Calculated properties

| compound | space group | case | theory | V/N [Å³ per atom] | measured |
|---|---|---|---|---|---|
| cubic GaAlCaSr | F-43m | - | DFT-PBEsol | 26.5 | - |
| cubic AlRu2Si | Fm-3m | +1% uniaxial strain along [110] | DFT-PBEsol | 12.6 | - |
| rhombohedral CaBaF2 | R-3m | +1.6% uniaxial strain along [11-20] | DFT-PBEsol | 25.7 | - |
| hexagonal CaBaBO3F | P-6 | - | DFT-PBEsol | 14.6 | - |
| tetragonal In2Sc4C | I4/mmm | - | DFT-PBEsol | 20.8 | - |
| spinel magnesium orthogermanate | - | +1% biaxial strain in the (001) plane | PET-OMat-S (machine-learned potential) | 10.5 | unstrained Mg2GeO4 (Fd-3m): volume = 10.01 Å³/atom (diffraction) |
| rhombohedral Ti2HgZnO6 | R3 | - | PET-OMAD-S (machine-learned potential) | 11.1 | - |
| trigonal TiAs2O6F2 | P-3 | - | r2SCAN+D3(BJ) | 13.9 | - |
| Ti4InC2S | P-6m2 | - | SevenNet-l3i5 (machine-learned potential) | 13.9 | - |
| tetragonal PbSiGe6 | I-4 | - | DFT-r2SCAN | 24.3 | - |
| trigonal Ag2SrBaP2 | P-3m1 | - | DFT-r2SCAN | 24.7 | - |
| monoclinic K3RbN4F2 | Cm | - | DFT-HSE06 | 19.7 | - |